DFT results

| compound | symmetry | case | method | remark | result | lab value |
|---|---|---|---|---|---|---|
| NiFe | Pm-3m | - | DFT-PBEsol | doubtful: the cell is unstable against strain in DFT | elastic constant C11 123.3 GPa; elastic constant C12 233.1 GPa; elastic constant C44 98.76 GPa | - |
| 4H-GeC | - | initial structure: P63mc, variant 2 | optB88-vdW | - | energy relative to the P3m1 structure -0.03 meV/atom | - |
| cobalt platinum silicide Co2PtSi6 | P-3m1 | - | PET-OMat-S (machine-learned potential) | - | elastic constant C44 53.21 GPa | - |
| 4H-SiC | - | ε_biax = -3% in the (0001) plane | DFT-PBEsol | - | volume 9.8 Å³/atom | unstrained SiC (R3m): volume 10.35 Å³/atom (diffraction) |
| Y2GeSiO7 | Cm | - | rSCAN | doubtful | hole mass (harmonic mean over directions) 2.868 m_e | - |
| Zr2Fe3Ga | P63/mmc | +0.8% biaxial strain in the (10-10) plane | SevenNet-l3i5 (machine-learned potential) | - | energy relative to the unstrained cell 1.193 meV/atom; mean in-plane stress, positive in tension 1.580 GPa | - |
| InGaNAs | Pmm2 | - | DFT-PBE | - | formation energy 0.03 eV/atom | - |
| Pt2GeSi | Pmma | ε_biax = +1% in the (001) plane | DFT-r2SCAN | doubtful | energy relative to the unstrained cell 2.505 meV/atom | - |
| SrHg2PAs | P4mm | - | DFT-PBEsol | - | volume 27.2 Å³/atom | - |
| HfRh3 | Pm-3m | at 15 GPa | PET-OMat-S (machine-learned potential) | without LO-TO splitting | highest zone-center phonon frequency 234 cm-1 | - |
| fcc Sn | - | - | DFT-PBEsol | - | density of states within about 0.2 eV of the Fermi level 0.528 states/eV per atom; mean Fermi velocity 14.97 10⁵ m/s | - |
| GeSi2O6 | C2 | in the SnSi2O6 lattice | HSE06@PBE | - | calculated band gap 6.12 eV | - |
| indium aluminum oxide InAlO3 | Cm | - | DFT-PBEsol | - | volume 11.1 Å³/atom | - |
| Ti6CN5 | P2/m | +3% uniaxial strain along [010] | DFT-r2SCAN | doubtful: the average over energy may be far from the value at the Fermi level itself, and can even change the other way | density of states within about 0.4 eV of the Fermi level 0.393 states/eV per atom | - |
| tetragonal BaTiO3 | P4mm | - | DFT-PBE | - | mean electronic relative permittivity 6.350; long-wavelength refractive index (mean over directions) 2.520; birefringence (extraordinary less ordinary index) -0.077 | electronic permittivity 5.3 (tetragonal perovskite, single crystal, ellipsometry), refractive index 2.365 (at 546 nm), size of the birefringence 0.064 (single crystal, at 600 nm) |
| Pb2STe | Pmm2 | - | DFT-r2SCAN | - | lattice constant a 4.412 Å; lattice constant b 6.283 Å; lattice constant c 4.608 Å; density 7.463 g/cm³; mean distance to the nearest neighbour 2.981 Å; shortest distance from S to its first shell of neighbours 2.837 Å | - |